DFT results

DFT-PBEsol gives the Mn-Ru-Cu-Ga compound MnRu4CuGa2 in P4/mmm a mean density of states in a window of roughly ±0.2 eV centred on EF of 0.971 states/eV per atom, a near-EF spin polarization of 6.17 %, a maximum local spin moment of 2.511 μB and an orbital magnetic moment μL of the most magnetic species of 0.031 μB.
DFT-r2SCAN predicts that Sn6GeSi5 in P3m1 (+0.75% biaxial strain in the (11-20) plane) has an energy relative to the unstrained structure of 1.146 meV per atom and an average in-plane stress (tensile positive) of 0.934 GPa.
DFT-PBEsol predicts that the Ti-Ru compound Ti3Ru4 in I4/mmm has a mean density of states in a window of roughly ±0.2 eV centred on EF of 1.027 states/eV per atom.
DFT-PBEsol predicts that the Rh-Pb compound RhPb2 in Fm-3m has a K0 of 88 GPa.
DFT (LDA) predicts that ZnIn2Se4 (zinc indium selenide) in R3m has a theoretical Eg of 0.00 eV. Experimentally, ZnIn2Se4 (I-4) has a band gap of 1.82 eV.
DFT-r2SCAN gives the calcium palladium boride CaPd3B in Pm-3m a theoretical Eg of 0.00 eV.
DFT-r2SCAN predicts that Mg4CdSnS6 in P2/m (on the lattice of Mg4CdZnS6) has an electron band mass of 0.33 m_0.
DFT-PBEsol predicts that the niobium boride Nb5B6 in Cmmm (+1% uniaxial strain along [010]) has a mean density of states in a window of roughly ±0.4 eV centred on EF of 0.290 states/eV per atom, an energy relative to the unstrained structure of 1.573 meV per atom and a uniaxial tensile stress (negative in compression) of 4.829 GPa.
PET-OMat-S+D3(BJ) (machine-learned potential) gives PbH3Cl in Cmc21 (remark: without LO-TO splitting) a highest Γ-point phonon frequency of 1814 cm^-1.
MS1 predicts that In2Pb3S3Te3 in R3m (remark: doubtful: it includes the strain energy of another functional's geometry) has an E_form of -0.31 eV/atom.
DFT-r2SCAN gives CNAS (Ca3Al3Si2NbO14) an E_form of -3.31 eV/atom.
WC predicts that the Ag-Au-In-Bi compound AgAu2InBi2 in P-4m2 (remark: without LO-TO splitting) has a highest Γ-point phonon frequency of 137 cm^-1.
DFT-PBEsol gives the Fe-Co compound Fe2Co in P-3m1 (+2.4% biaxial strain in the (0001) plane) a theoretical Eg of 0.00 eV.
MACE-MPA-0 (machine-learned potential) predicts that Ge5SnS5Se in P3m1 has a K0 of 37 GPa.
DFT-r2SCAN predicts that the Ca-Pt-Cu compound Ca3PtCu in P21/m has a density of 4.971 g cm⁻³, an average nearest-neighbor distance of 2.854 Å, a lattice parameter along the a axis of 7.845 Å, a lattice parameter b of 4.245 Å, a cell length c of 8.175 Å and a cell angle beta (conventional cell) of 111.6 deg.
DFT-HSE06 predicts that Mn4C2PSe in P-6m2 (remark: doubtful) has an E_form of 0.10 eV/atom.
DFT-PBEsol gives the Ti-Au-Al compound TiAu6Al6 in Immm a mean density of states in a window of roughly ±0.4 eV centred on EF of 0.403 states/eV per atom.
DFT-PBEsol predicts that the scandium copper germanide Sc2CuGe3 in P-6m2 has an E_form of -0.52 eV/atom.
DFT-r2SCAN gives the calcium zinc tungsten oxide Ca2ZnWO6 in I4/m (on the lattice of Sr2ZnWO6) a theoretical Eg of 3.41 eV.
DFT-PBEsol gives the strontium cadmium tungsten oxide SrCdW2O8 in I-4 a volume of 13.4 Å3/atom.
DFT-r2SCAN gives the scandium iridium chromium oxide Sc2IrCrO8 in Cmmm a volume of 11.2 Å3/atom.
HLE17 predicts that the Mn-Ni-Al compound Mn4NiAl5 in P4/mmm has a mean density of states in a window of roughly ±0.2 eV centred on EF of 0.556 states/eV per atom, a near-EF spin polarization of -38.29 % and a maximum local spin moment of 3.282 μB.
MACE-MPA-0 (machine-learned potential) gives Na2Rb2TeSe in Imma a lowest optical-branch frequency at the BZ center (negative for an imaginary mode) of 41.13 cm^-1.
DFT-r2SCAN gives CdO in Fm-3m (-1% biaxial strain in the (110) plane) a density of 8.262 g cm⁻³, an average nearest-neighbor distance of 2.329 Å, a shortest O–neighbor distance in the first coordination shell of 2.329 Å, a maximum first-shell O–neighbour separation r_max of 2.354 Å and a strain perpendicular to the (110) plane of 1.064 %. Experiment gives unstrained CdO (cubic, Fm-3m) a density of 8150 kg/m³, or 8.15 g/cm³ (298 K).
MACE-MPA-0 (machine-learned potential) gives the Zr-Ru-Zn compound Zr3RuZn2 in I4/mmm (I4/mmm order with 56% unlike pairs) a volume of 18.1 Å3/atom.
DFT-PBEsol gives the W-Ru-Co compound W2RuCo5 in Amm2 (+3% uniaxial strain along [010], other dimensions held) a mean density of states in a window of roughly ±0.2 eV centred on EF of 0.933 states/eV per atom, an energy relative to the unstrained structure of 16.12 meV per atom and a uniaxial tensile stress (negative in compression) of 14.15 GPa.
DFT-r2SCAN gives the potassium nickel palladium sulfide K4NiPdS4 in C2/m (-1.2% biaxial strain in the (001) plane) a volume of 23.1 Å3/atom.
PET-OMat-S (machine-learned potential) gives Sc4GaC2Pb in P-6m2 an elastic constant C44 of 41.45 GPa, a Hill-averaged Poisson ratio of 0.232, a longitudinal wave velocity of the polycrystalline aggregate of 5.348 km s⁻¹, a transverse acoustic velocity vT in polycrystalline form of 3.161 km s⁻¹ and a Debye temperature from elastic constants of 395.9 K.
PET-OMat-S (machine-learned potential) predicts that Sn3GeO8 in Immm has a volume of 11.9 Å3/atom.
WC gives TeS in P1 (at 1.5 GPa) a theoretical smallest direct gap of 0.498 eV.
TASK predicts that CrFCl2 in Immm (+1% biaxial strain in the (001) plane) has a net spin moment of 0.75 μ_B/atom.
DFT-PBEsol gives the scandium bismuth selenide Sc4Bi3Se in Pm-3m (Immm order with 50% unlike pairs) a mean density of states in a window of roughly ±0.4 eV centred on EF of 0.396 states/eV per atom, an isotropic shear modulus μ (Hill approximation) of 37.27 GPa, a Young's modulus (Voigt–Reuss–Hill average) of 94.76 GPa, a maximum phonon frequency at Γ (simulation cell) of 239.1 cm^-1, a total-energy difference E − E(ordered Cmmm) of 18.19 meV per atom and a Hill-averaged Poisson ratio of 0.271.